DFT results

Compound & Symmetry & Case & Method & Remark & Result & experiment \\
\hline
NbO4Ti & #119 & under uniaxial strain of -2% in the [001] direction & GGA-PBEsol & - & lowest optical phonon frequency at Γ (imaginary shown as negative) 135.3 cm-1 & - \\
Ni2PtSi4 & #166 & - & HSE & - & calculated E_gap 0.00 eV & - \\
AgAuAl2O4 & P-6m2 & 1 + 1 superlattice & GGA-PBEsol & - & hole eff. mass (directional harmonic avg.) 0.434 m₀; arithmetic mean of the Voigt and Reuss shear moduli 68.26 GPa; Young's modulus (Voigt–Reuss–Hill average) 182.0 GPa; largest normal-mode wavenumber at the simulation cell's Brillouin-zone center 776.2 cm-1; Poisson's ratio (Voigt–Reuss–Hill average) 0.333 & - \\
Ti3TaMoAl & I4/mmm & - & HISS & - & volume 16.5 Å³/atom & - \\
AgAsN2 & I-42d & - & GGA-PBEsol & - & bulk modulus B_0 147 GPa & - \\
CdP2Si chalcopyrite & - & P = 2 GPa & PET-OMAD-S (machine-learned potential) & - & lattice thermal conductivity at 300 K, averaged over x, y and z 9.996 W/m-K; in-plane (⊥ c) lattice thermal conductivity at 300 K 10.32 W/m-K; κ_L,c(300 K) 9.344 W/m-K; κ_l,avg (300 K, no isotope scattering) 10.30 W/m-K & CdP2Si (I-42d) at ambient pressure: thermal conductivity = 13.6 W/(m K) (295 K) \\
CuSiSr & #194 & - & HISS & - & volume 22.9 Å³/atom & - \\
ordered Ga0.5Al0.5Bi & #160 & - & vdW-DF3-opt1 & - & D(E) averaged from about 0.2 eV below to about 0.2 eV above E_F 0.064 states/eV per atom & - \\
AuGeIn2Sr & #107 & under uniaxial strain of +1% in the [110] direction & r²SCAN+SOC & - & volume 24.6 Å³/atom & - \\
AsGa2In2P2Sb & #3 & - & sX-LDA & - & calculated E_gap 0.37 eV & - \\
MgCd2ZnTe4 & P-42m & - & GGA-PBEsol & - & hole eff. mass (directional harmonic avg.) 0.223 m₀; arithmetic mean of the Voigt and Reuss shear moduli 15.12 GPa; Young's modulus (Voigt–Reuss–Hill average) 40.48 GPa; elastic stiffness constant C11 55.17 GPa; elastic stiffness constant C12 35.54 GPa & - \\
BiScF6 & R-3 & - & GGA-PBEsol & - & density 4.016 g/cc; ⟨d_NN⟩ 2.044 Å; cell length a 5.968 Å; c lattice constant 14.80 Å; mean Sc-site bond distance (CN = 6) 2.013 Å & - \\
AlBiSe3 & #12 & - & SCAN0 & - & calculated E_gap 2.35 eV & - \\
AlNi6Si & #123 & - & HSE & doubtful; without LO-TO splitting & ω_max(Γ) 340 cm-1 & - \\
CuLaS2 & #156 & - & r²SCAN+D3(BJ) & - & lowest optical phonon frequency at Γ (imaginary shown as negative) 61.15 cm-1; mean clamped-ion dielectric constant 7.668; long-wavelength index of refraction (isotropic average) 2.769; birefringence (n_e − n_o) -0.007 & - \\
GePbTe4 & #97 & biaxial ε_∥ = +1%, (001) plane & r²SCAN+SOC & - & volume 31.7 Å³/atom & - \\
Al2InN4Sc & #115 & - & HSE & - & calculated lowest direct bandgap 3.215 eV & - \\
CaHSbZn & #166 & - & PET-MAD-S 1.6 (machine-learned potential) & - & elastic stiffness constant C44 30.98 GPa; Poisson's ratio (Voigt–Reuss–Hill average) 0.216; aggregate compressional wave velocity V_P 4.383 km/s; transverse wave speed c_T in a polycrystalline solid 2.637 km/s; Debye temperature derived from elastic moduli 315.9 K & - \\
Ag2SrY & #225 & - & r²SCAN & - & density 6.232 g/cc; ⟨d_NN⟩ 3.238 Å; cell length a 7.477 Å; mean Ag-site bond distance (CN = 8) 3.238 Å & - \\
CLa4S2 & #65 & - & GGA-PBEsol & - & volume 26.8 Å³/atom & - \\
GeMoRu & #187 & - & HSE & - & calculated E_gap 0.00 eV & - \\
TiZr2Al & I4/mmm & - & PET-MAD-S 1.6 (machine-learned potential) & - & volume 19.7 Å³/atom & - \\
ordered In0.25Ga0.75P & #38 & - & GGA-PBEsol & - & largest normal-mode wavenumber at the simulation cell's Brillouin-zone center 385.7 cm-1; mixing enthalpy with respect to P42/mnm GaP and P42/mnm InP 21.11 meV per atom & - \\
BiCl6CsCu2 & #148 & under uniaxial strain of -3% in the [0001] direction & HSE & - & calculated E_gap 3.44 eV & - \\